{"formula": "rock-salt NSc", "measured": "formation enthalpy -1.63 eV/atom (298 K)", "xc": "r2SCANh", "formation enthalpy [eV per atom]": -2.21}
{"formula": "pyrochlore Hf₂La₂O₇", "sg": "Fd-3m", "measured": "highest zone-centre phonon 755 cm⁻¹ (pyrochlore, powder, highest Raman-active mode, F2g, Raman spectroscopy)", "xc": "PET-OMat, harmonic, on a structure that the potential relaxed and DFT didn't", "remark": "without LO-TO splitting", "top zone-centre optical mode [cm⁻¹]": 735}
{"formula": "Ir3Ge7-type Mo₃Sb₇", "xc": "PBE+U", "cell volume per atom [Å³/atom]": 25.6}
{"formula": "F₄MgSr", "sg": "P2₁", "case": "based on the r2SCAN crystal structure", "xc": "HISS", "theoretical band gap [eV]": 10.28}
{"formula": "alunite (Al₃H₆KO₁₄S₂)", "measured": "volume 9.42 Å³/atom (diffraction)", "xc": "LAK", "cell volume per atom [Å³/atom]": 9.4}
{"formula": "ClI", "sg": "P2₁/c", "xc": "r2SCAN+rVV10", "theoretical band gap [eV]": 1.91}
{"formula": "calcite CCaO₃", "sg": "R-3c", "measured": "volume 12.23 Å³/atom (298 K, diffraction)", "xc": "revTPSS", "cell volume per atom [Å³/atom]": 12.5}
{"formula": "KFeO2", "sg": "Pbca", "xc": "PBE0", "remark": "in its own antiferromagnetic order", "magnetic moment per atom [μ_B/atom]": 0.00}
{"formula": "hexagonal Pd2Ge", "sg": "P-62m", "measured": "a = 6.712, c = 3.408 Å (Fe2P type)", "xc": "BLYP", "unit-cell edge length a [Å]": 6.846, "cell parameter along the c axis [Å]": 3.660}
{"formula": "bromellite (BeO)", "measured": "zone-centre LO phonon 1095 cm⁻¹ (wurtzite, single crystal, E1)", "xc": "r2SCAN0", "remark": "the highest of several in any direction", "ωLO(q → 0) [cm⁻¹]": 1146}
{"formula": "ClMoNa₃O₄", "sg": "P4/nmm", "xc": "HSEsol", "theoretical band gap [eV]": 6.07}
{"formula": "monoclinic O₂W", "measured": "formation enthalpy -570 kJ/mol (298 K)", "xc": "vdW-DF2", "formation enthalpy [eV per atom]": -2.24}